Simulation summary

crystal, space group, method, result, experimental value
tetragonal P3Sc2Y, P4/mmm, PET-MAD-S 1.6 (machine-learned potential), shear modulus (Hill average) 68.78 GPa; Young's modulus (Hill average) 164.9 GPa; elastic constant C11 176.4 GPa; elastic constant C12 67.90 GPa; elastic constant C13 28.40 GPa; elastic constant C33 218.6 GPa, -
orthorhombic LiO6TaTe, Imma, MACE-MPA-0 (machine-learned potential), shear modulus (Hill average) 72.69 GPa; Young's modulus (Hill average) 177.3 GPa; Poisson's ratio (Hill average) 0.220; longitudinal speed of sound in a polycrystal 6.405 km/s; transverse speed of sound in a polycrystal 3.838 km/s; elastic Debye temperature 508.3 K, -
trigonal CN2TaW2, P3m1, MACE-MPA-0 (machine-learned potential), shear modulus (Hill average) 115.1 GPa; Young's modulus (Hill average) 307.8 GPa; elastic constant C11 500.7 GPa; elastic constant C12 231.1 GPa; elastic constant C13 207.3 GPa; elastic constant C33 547.4 GPa, -
Ga3PAs2, P3m1, DFT-PBE, shear modulus (Hill average) 44.02 GPa; Young's modulus (Hill average) 108.0 GPa; elastic constant C11 131.7 GPa; elastic constant C12 37.03 GPa; elastic constant C13 29.10 GPa, -
Y2AlN3, Immm, SevenNet-l3i5+D3(BJ) (machine-learned potential), shear modulus (Hill average) 90.86 GPa; Young's modulus (Hill average) 231.2 GPa, -
diamond (C), -, rVV10, shear modulus (Hill average) 512.6 GPa; Young's modulus (Hill average) 1098 GPa; elastic constant C11 1042 GPa; elastic constant C12 118.8 GPa; elastic constant C44 549.7 GPa, "shear modulus = 535 GPa (diamond, Voigt-Reuss-Hill average), Young's modulus = 1200 GPa (diamond, natural diamond), C11 = 1076 GPa (diamond, 300 K), C12 = 125 GPa (diamond, 300 K), C44 = 576 GPa (diamond, single crystal, 298 K, adiabatic)"
tetragonal Au4LaNaO8, I-4, MACE-MPA-0+D3(BJ) (machine-learned potential), shear modulus (Hill average) 34.90 GPa; Young's modulus (Hill average) 91.70 GPa; elastic constant C11 110.9 GPa; elastic constant C12 53.58 GPa; elastic constant C13 58.12 GPa; elastic constant C33 207.0 GPa, -
monoclinic ordered Mg0.75Cd0.25O, P2/m, SevenNet-0 (machine-learned potential), shear modulus (Hill average) 68.05 GPa; Young's modulus (Hill average) 176.8 GPa; Poisson's ratio (Hill average) 0.299; longitudinal speed of sound in a polycrystal 7.027 km/s; transverse speed of sound in a polycrystal 3.762 km/s; elastic Debye temperature 566.5 K, -
V6GaPb, Pm-3, PET-OMat-S (machine-learned potential), shear modulus (Hill average) 18.49 GPa; Young's modulus (Hill average) 53.12 GPa; elastic constant C11 181.3 GPa; elastic constant C12 118.5 GPa; elastic constant C44 12.77 GPa; Poisson's ratio (Hill average) 0.436, -
trigonal ordered In0.25Ga0.75N, P3m1, DFT-r2SCAN, shear modulus (Hill average) 90.99 GPa; Young's modulus (Hill average) 232.9 GPa; elastic constant C11 303.8 GPa; elastic constant C12 117.1 GPa; elastic constant C13 95.90 GPa, -
orthorhombic ordered Sr0.5Ca0.5ZrO3, Imm2, rigid-ion Morse (force field), shear modulus (Hill average) 89.06 GPa; Young's modulus (Hill average) 228.3 GPa; Poisson's ratio (Hill average) 0.282; longitudinal speed of sound in a polycrystal 7.696 km/s; transverse speed of sound in a polycrystal 4.243 km/s; elastic Debye temperature 589.3 K, -
hexagonal Hf2N4NbV, P-6m2, PET-MAD-S 1.6 (machine-learned potential), shear modulus (Hill average) 183.1 GPa; Young's modulus (Hill average) 446.6 GPa; elastic constant C11 519.8 GPa; elastic constant C12 164.3 GPa; elastic constant C13 102.5 GPa; elastic constant C33 610.9 GPa, -
cubic Cs2S, Fm-3m, PET-OMat-S (machine-learned potential), shear modulus (Hill average) 5.88 GPa; Young's modulus (Hill average) 15.35 GPa; elastic constant C11 25.71 GPa; elastic constant C12 6.91 GPa; elastic constant C44 4.25 GPa, -
trigonal AlGaInP3, P3m1, PET-MAD-S 1.6 (machine-learned potential), shear modulus (Hill average) 40.08 GPa; Young's modulus (Hill average) 101.7 GPa; elastic constant C11 133.6 GPa; elastic constant C12 46.34 GPa; elastic constant C13 38.19 GPa; elastic constant C33 148.9 GPa, -
orthorhombic C3GePb4, Amm2, PET-MAD-S 1.6 (machine-learned potential), shear modulus (Hill average) 30.51 GPa; Young's modulus (Hill average) 78.80 GPa; Poisson's ratio (Hill average) 0.291; longitudinal speed of sound in a polycrystal 3.430 km/s; transverse speed of sound in a polycrystal 1.861 km/s; elastic Debye temperature 220.3 K, -
CdZnGeO4, Imma, MACE-MPA-0 (machine-learned potential), shear modulus (Hill average) 44.77 GPa; Young's modulus (Hill average) 121.1 GPa, -
ScCoH2, Pmmm, PET-OMat-S (machine-learned potential), shear modulus (Hill average) 23.08 GPa; Young's modulus (Hill average) 64.70 GPa; Poisson's ratio (Hill average) 0.402; longitudinal speed of sound in a polycrystal 5.476 km/s; transverse speed of sound in a polycrystal 2.218 km/s; elastic Debye temperature 354.6 K, -
rhombohedral Ge3Si11, R3m, DFT-PBEsol, shear modulus (Hill average) 59.93 GPa; Young's modulus (Hill average) 145.5 GPa; elastic constant C11 173.0 GPa; elastic constant C12 46.09 GPa; elastic constant C13 36.18 GPa, -
tetragonal AlMg4NbO8, I-4, DFT-PBE, shear modulus (Hill average) 33.94 GPa; Young's modulus (Hill average) 91.23 GPa; elastic constant C11 116.4 GPa; elastic constant C12 89.00 GPa; elastic constant C13 83.16 GPa, -
wurtzite AsIn, -, GFN1-xTB (tight binding), shear modulus (Hill average) 13.67 GPa; Young's modulus (Hill average) 37.77 GPa; elastic constant C11 71.48 GPa; elastic constant C12 46.75 GPa; elastic constant C13 38.05 GPa; elastic constant C33 91.07 GPa, "AsIn (F-43m): shear modulus = 28 GPa, Young's modulus = 76 GPa (polycrystal)"
trigonal AgBr2K, P-3m1, PET-MAD-S 1.6 (machine-learned potential), shear modulus (Hill average) 8.56 GPa; Young's modulus (Hill average) 23.17 GPa; elastic constant C11 38.42 GPa; elastic constant C12 20.30 GPa; elastic constant C13 18.40 GPa; elastic constant C33 44.83 GPa, -
trigonal ordered In0.5Ga0.5Sb, P3m1, DFT-PBEsol, shear modulus (Hill average) 23.12 GPa; Young's modulus (Hill average) 59.43 GPa; elastic constant C11 78.20 GPa; elastic constant C12 32.83 GPa; elastic constant C13 23.84 GPa; elastic constant C33 97.99 GPa, -
anatase HfO2, I41/amd, DFT-PBE, shear modulus (Hill average) 50.60 GPa; Young's modulus (Hill average) 138.8 GPa; elastic constant C11 347.7 GPa; elastic constant C12 95.41 GPa; elastic constant C13 134.5 GPa, "HfO2 (P21/c): shear modulus = 109.2 GPa (powder, sonic resonance at room temperature); HfO2 (monoclinic, P21/c): Young's modulus = 246 GPa (ceramic, 298 K)"
zinc-blende InSb, F-43m, DFT (LDA), shear modulus (Hill average) 22.12 GPa; Young's modulus (Hill average) 57.17 GPa; elastic constant C11 65.94 GPa; elastic constant C12 35.87 GPa; elastic constant C44 28.65 GPa; Poisson's ratio (Hill average) 0.292, "shear modulus = 24.2 GPa (zincblende, isotropic polycrystal average), Young's modulus = 61.9 GPa (zincblende, isotropic polycrystal average), C11 = 67.17 GPa (zincblende, single crystal, 298 K), C12 = 36.7 GPa (zincblende, 298 K), C44 = 30.2 GPa (ZnS type, single crystal, adiabatic), Poisson's ratio = 0.298 (isotropic average of measured elastic constants)"
orthorhombic FeNi4PdPt2, Pmmm, PET-OMat-S (machine-learned potential), shear modulus (Hill average) 83.91 GPa; Young's modulus (Hill average) 217.1 GPa; Poisson's ratio (Hill average) 0.293; longitudinal speed of sound in a polycrystal 4.745 km/s; transverse speed of sound in a polycrystal 2.565 km/s; elastic Debye temperature 364.2 K, -
tetragonal ordered In0.25Ga0.25Al0.5N, P-42m, PET-OMat-S (machine-learned potential), shear modulus (Hill average) 96.97 GPa; Young's modulus (Hill average) 243.1 GPa; elastic constant C11 250.4 GPa; elastic constant C12 120.6 GPa; elastic constant C13 125.5 GPa; elastic constant C33 237.2 GPa, -
trigonal N2RuTa, P-3m1, PET-OMat-S (machine-learned potential), shear modulus (Hill average) 98.66 GPa; Young's modulus (Hill average) 264.8 GPa; elastic constant C11 350.0 GPa; elastic constant C12 200.6 GPa; elastic constant C13 238.8 GPa; elastic constant C33 524.4 GPa, -
face-centered cubic Ni, -, CHGNet 0.3.0 (machine-learned potential), shear modulus (Hill average) 68.71 GPa; Young's modulus (Hill average) 186.4 GPa; elastic constant C11 268.5 GPa; elastic constant C12 189.8 GPa; elastic constant C44 99.73 GPa; Poisson's ratio (Hill average) 0.356, "shear modulus = 77 GPa (annealed), Young's modulus = 214 GPa (fcc), C11 = 261 GPa, C12 = 147.3 GPa (fcc), C44 = 118 GPa (fcc, single crystal, 298 K), Poisson's ratio = 0.31 (fcc, 298 K)"
orthorhombic Ge2NbSi2Ti3, Pmmm, PET-OMAD-S (machine-learned potential), shear modulus (Hill average) 43.57 GPa; Young's modulus (Hill average) 118.0 GPa; Poisson's ratio (Hill average) 0.354; longitudinal speed of sound in a polycrystal 5.671 km/s; transverse speed of sound in a polycrystal 2.698 km/s; elastic Debye temperature 364.9 K, -
orthorhombic ordered Ge0.5SiSn0.5C, Imm2, MACE-MPA-0 (machine-learned potential), shear modulus (Hill average) 48.72 GPa; Young's modulus (Hill average) 122.9 GPa, -
wurtzite ZnO, P63mc, DFT-PBE, shear modulus (Hill average) 40.97 GPa; Young's modulus (Hill average) 111.2 GPa; elastic constant C11 187.2 GPa; elastic constant C12 108.0 GPa; elastic constant C13 93.03 GPa, "shear modulus = 45.6 GPa (ceramic, pore-free), Young's modulus = 123 GPa, C11 = 209 GPa (zincite, single crystal, 298 K), C12 = 120 GPa (zincite, single crystal, 298 K), C13 = 105.1 GPa (single crystal)"
tetragonal ordered CdS0.5Te0.5, P-4m2, PBE+D3, shear modulus (Hill average) 13.02 GPa; Young's modulus (Hill average) 35.80 GPa; elastic constant C11 72.76 GPa; elastic constant C12 29.67 GPa; elastic constant C13 42.17 GPa, -